DFT results

| compound | symmetry | case | experiment | theory | result |
|---|---|---|---|---|---|
| LiInS2 | #33 | - | band gap = 3.56 eV (298 K) | HSE | calculated minimum direct energy gap 3.35 eV |
| KCl2 | #12 | - | - | r²SCAN | heat of formation -1.54 eV per atom |
| La2CuCoO6 | #148 | - | - | r²SCAN | maximum magnetic moment on an individual atom 0.82 Bohr magnetons; saturation magnetization 0.20 T; ferromagnetic stabilization energy relative to the lowest competing magnetic order 44 meV per magnetic atom |
| Cs2SiF6 | #186 | - | - | r²SCAN | density 4.10 g cm⁻³; energy above the convex hull of competing phases 8 meV per atom; E_coh per atom 4.65 eV per atom |
| RbPt2In2 | I4/mmm | no spin | - | r²SCAN | K0 72 GPa |
| Cs2HgPb | #63 | - | - | HSE | cell volume per atom 49.1 Å³ per atom |
| scheelite-type BaWO4 | - | - | - | G0W0@r2SCAN (with r2SCAN's spin-orbit coupling added) | calculated Eg^dir (G0W0+SOC) 7.30 eV; smallest vertical gap minus band gap by single-shot GW including spin-orbit effects 0.08 eV |
| iron pyrite (FeS2) | - | - | volume = 13.25 Å³/atom (diffraction) | GGA-PBE | cell volume per atom 13.2 Å³ per atom |
| NaTi2S4 | #166 | - | - | r²SCAN | density 3.07 g cm⁻³; energy above the convex hull of competing phases 37 meV per atom; E_coh per atom 4.73 eV per atom; Fermi-level density of states 0.55 per eV per atom |
| PbTa2S3 | #164 | - | - | r2SCAN+rVV10 | magnetic moment 0.00 μB/atom |
| K2PtS | #63 | - | - | HSE | calculated band-gap energy 0.32 eV |
| Y2CoMnO6 | #14 | - | - | r2SCAN+U | heat of formation -2.87 eV per atom |